Calculated properties

PBEsol predicts that TaV2Ge2C2 (space group P-3m1) has a bulk modulus of 193 GPa. r2SCAN+rVV10 gives RhPd3ZnIn3 (space group Fd-3m) a bulk modulus of 155 GPa. r2SCAN+rVV10 gives the sodium copper antimonide Na2CuSb (space group Cmcm, #63) a bulk modulus of 29 GPa. r2SCAN gives the magnesium palladium bromide MgPdBr6 (space group P-31c, #163) a bulk modulus of 14 GPa. r2SCAN gives the lead lutetium yttrium oxide PbLu5Y6O18 (space group Pm, #6) a bulk modulus of 144 GPa. r2SCAN+rVV10 predicts that CaInPTe (space group P6_3mc, #186) has a bulk modulus of 49 GPa. PBEsol gives the rhenium technetium carbide Re4TcC3 (space group P-6m2, #187) a bulk modulus of 422 GPa. r2SCAN+rVV10 gives Ga12SbAs4P7 (space group Cm, #8) a bulk modulus of 81 GPa. r2SCAN gives the tantalum rhenium germanide Ta11ReGe24 (space group C222, #21) a bulk modulus of 166 GPa. When Ta0.5W0.5B (alloy, Cmcm) is measured, the bulk modulus is 337 GPa (radial X-ray diffraction in a diamond-anvil cell). r2SCAN predicts that the tantalum tungsten boride TaWB2 (space group C2/m, #12) has a bulk modulus of 329 GPa. r2SCAN predicts that Sc4P3 (space group R-3m) has a bulk modulus of 76 GPa. r2SCAN+rVV10 predicts that the Sr-Ir-Al compound SrIrAl (space group P4/nmm, #129) has a bulk modulus of 47 GPa. r2SCAN+rVV10 predicts that the sodium bismuth sulfide NaBi4S7 (space group R-3m, #166) has a bulk modulus of 35 GPa. r2SCAN+rVV10 predicts that Mg2PdGeO6 (space group R3) has a bulk modulus of 183 GPa. r2SCAN predicts that the sodium titanium sulfide NaTi9S16 (space group P-3m1, #164) has a bulk modulus of 39 GPa. r2SCAN gives MgHfZr2N4 (space group P63/mmc) a bulk modulus of 225 GPa.